| Compound | Space group | System | observed | Theory | Result |
|---|---|---|---|---|---|
| trigonal Ga2AlN2As | P3m1 | - | - | PBEsol | formation energy per atom -0.3 eV atom⁻¹ |
| LaNdH6 | R-3m | -0.75% biaxial strain in the (0001) plane | - | LDA | mean density of states in a window of roughly ±0.2 eV centred on E_F 0.760 states/eV per atom; near-E_F spin polarization 97.07 %; maximum local spin moment 2.939 μB; strain energy per atom 0.890 meV per atom; average in-plane stress (σ_xx + σ_yy)/2 (tensile > 0) -1.703 GPa |
| tetragonal silica | I41/amd | (100) biaxial strain, ε = +1.5% | unstrained SiO2 (P42/mnm): optical gap = 8.75 eV (single crystal, 290 K, optical absorption threshold) | HSE06@PBE | calculated E_g^dir 8.492 eV |
| L10 iron platinum | - | - | volume = 13.70 Å³/atom (diffraction) | SevenNet-0 (machine-learned potential) | V/N 14 Å^3/atom |